compound, space group, case, theory, remark, result, experimental value
Na3Ag2AuF6, C2/m, under biaxial strain of +0.8% in the (001) plane, r2SCAN+D3(BJ)-ATM, -, calculated bandgap energy 2.40 eV, -
ordered In0.5Al0.5P, P3m1, at a pressure of 1 GPa, DFT (PBEsol), -, calculated bandgap energy 1.36 eV, "In0.5Al0.5P (alloy, F-43m): smallest direct gap 2.69 eV (film, 5 K)"
Nb2Co3NiSi4, C222, -, DFT (r2SCAN), -, calculated bandgap energy 0.00 eV, -
Al3BN2P2, P-4m2, -, DFT-LDA, doubtful: the gap is so narrow that the bands may be inverted, conduction-band effective mass 0.36 m_0, -
Ba2SrIn, P4/mmm, -, HISS+SOC, -, calculated bandgap energy 0.00 eV, -
CsRbCd2P2, P4mm, under biaxial strain of +1.6% in the (001) plane, rev-vdW-DF2, -, calculated smallest valence-to-conduction band gap at the same k-point 0.422 eV, -
RuPt2CuAl2, P-4m2, -, mBEEF, -, mean atomic volume 16.3 Å^3/atom, -
Au2Sc2SeS3, Cm, -, DFT (PBEsol), -, formation energy per atom -1.05 eV per atom, -
MoP2, C2/m, at 12 GPa, hybrid DFT (HSE06), without LO-TO splitting, maximum zone-center phonon frequency (no LO-TO splitting) 559 1/cm, -
BaZrAs2, P63/mmc, -, hybrid DFT (HSE06), -, lowest zone-centre optic mode frequency (negative when imaginary) 59.30 1/cm, -
Pd3Sn, Pmmn, on the lattice of Cu3Sn, DFT-LDA, -, N(E) within ~0.2 eV of EF 0.333 states/eV per atom, -
TiIrCu, Cmcm, at a pressure of 5 GPa, hybrid DFT (HSE06), -, calculated bandgap energy 0.00 eV, -